[DFT-HSE06] monoclinic Tl2BaSn2Te4 (space group C2/m, monoclinic): calculated band gap E_g = 0.73 eV
[DFT-HSE06] trigonal TiNb2Ru2N5 (space group P3m1, trigonal): calculated band gap E_g = 0.00 eV
[TM] HgCd4Se5 (space group R3m): calculated band gap E_g = 0.29 eV
[DFT-PBEsol] monoclinic CsK2TlCl4 (space group P2/m, monoclinic), (001) in-plane biaxial strain of +2.4%, no out-of-plane cell relaxation: calculated band gap E_g = 3.98 eV
[DFT-HSE06] orthorhombic SnPb3Se2Te2 (space group Fmm2, orthorhombic): calculated band gap E_g = 0.40 eV
[HSEsol] 2H-WSe2, -1.5% strain applied along the [11-20] axis: calculated band gap E_g = 1.44 eV [observed: unstrained WSe2 (layer-type, P63/mmc): band gap 1.2 eV]
[HSE12s] monoclinic SnPtS2Te2 (space group P2/m, monoclinic), -1.2% strain applied along the [100] axis: calculated band gap E_g = 0.53 eV
[LC-ωPBE] cubic Cs3OI (space group Pm-3m, cubic): calculated band gap E_g = 6.56 eV
[LDA (VWN)] monoclinic BiSbS2Te (space group P2/m, monoclinic): calculated band gap E_g = 0.69 eV
[DFT-HSE06] AlCu (space group P6/mmm), +1.2% uniaxial strain along [1-100]: calculated band gap E_g = 0.00 eV [observed: unstrained AlCu (body-centered orthorhombic): band gap 0 eV (metallic, no gap)]
[HSEsol+SOC] tetragonal AlLaPt (space group P4/nmm, tetragonal): calculated band gap E_g = 0.00 eV
[DFT-r2SCAN] monoclinic Zr3NbPd8 (space group C2/m, monoclinic): calculated band gap E_g = 0.00 eV
[DFT-HSE06] orthorhombic MnNi5 (space group Cmmm, orthorhombic), keeping the TaNi5 lattice: calculated band gap E_g = 0.00 eV
[BLYP] orthorhombic La2Co4Bi3As (space group Amm2, orthorhombic): calculated band gap E_g = 0.00 eV
[GFN1-xTB (tight binding)] tetragonal Zr4Se3S (space group I4mm, tetragonal) (remark: doubtful: it relaxed to a cell whose proportions differ from the given one's by over 8%): calculated band gap E_g = 0.00 eV
[HSE06+D3] Sr2TeBr2 (space group R-3m), +2.25% uniaxial strain along [0001]: calculated band gap E_g = 3.69 eV
[DFT-r2SCAN] orthorhombic CsRb3Br3I (space group Amm2, orthorhombic): calculated band gap E_g = 4.46 eV
[TPSSh] monoclinic La4S2TeSeH4 (space group C2/m, monoclinic), (001) biaxial strain, ε = +1.6%: calculated band gap E_g = 2.64 eV
[DFT-r2SCAN] TiNi5 (space group Cmmm), -3% uniaxial strain along [001]: calculated band gap E_g = 0.00 eV
[DFT (LDA)] triclinic PbSi3Ge8 (space group P1, triclinic) (remark: doubtful: the gap is so narrow that the bands may be crossed or inverted): calculated band gap E_g = 0.03 eV
[r2SCAN0] rhombohedral In5As4Sb (space group R3m, rhombohedral), at 1 GPa: calculated band gap E_g = 0.77 eV
[PBEsol+SOC] rhombohedral Ta2CoIr3 (space group R-3m, rhombohedral): calculated band gap E_g = 0.00 eV
[MVS] rhombohedral CuYTe2 (space group R3m, rhombohedral), keeping the CuInTe2 lattice: calculated band gap E_g = 0.51 eV [observed: unstrained CuYTe2 (low-temperature trigonal, P-3m1): band gap 0.6 eV (ceramic)]
[DFT-PBEsol] tetragonal Al3As2Sb (space group I-4m2, tetragonal), at 6 GPa: calculated band gap E_g = 0.92 eV
[DFT-HSE06] zinc-blende MgSe (space group F-43m, cubic): calculated band gap E_g = 3.66 eV [observed: band gap 4.05 eV (zinc blende, 300 K)]
[DFT-HSE06] Ge2Si (space group I41/amd): calculated band gap E_g = 1.06 eV
[DFT-HSE06] tetragonal CdAl2S4 (space group I4/m, tetragonal): calculated band gap E_g = 3.02 eV [observed: CdAl2S4 (tetragonal, I-4): band gap 4.2 eV (approximate)]
[r2SCAN+D3(BJ)] Cs2SeI4 (space group I4/mmm), +1.2% biaxial strain in the (001) plane: calculated band gap E_g = 1.76 eV
[HSE03] tetragonal LaIr2B2N (space group I4/mmm, tetragonal), +0.8% strain applied along the [001] axis: calculated band gap E_g = 0.00 eV
[TM] orthorhombic LaPd4Zn (space group Cmmm, orthorhombic), (100) biaxial strain, ε = -1.5%: calculated band gap E_g = 0.00 eV
[GAM] orthorhombic Al3P2Sb (space group Imm2, orthorhombic): calculated band gap E_g = 1.09 eV
[DD-RSH-CAM] cubic Ba2CdH6 (space group Fm-3m, cubic), keeping the Ba2MgH6 lattice: calculated band gap E_g = 3.04 eV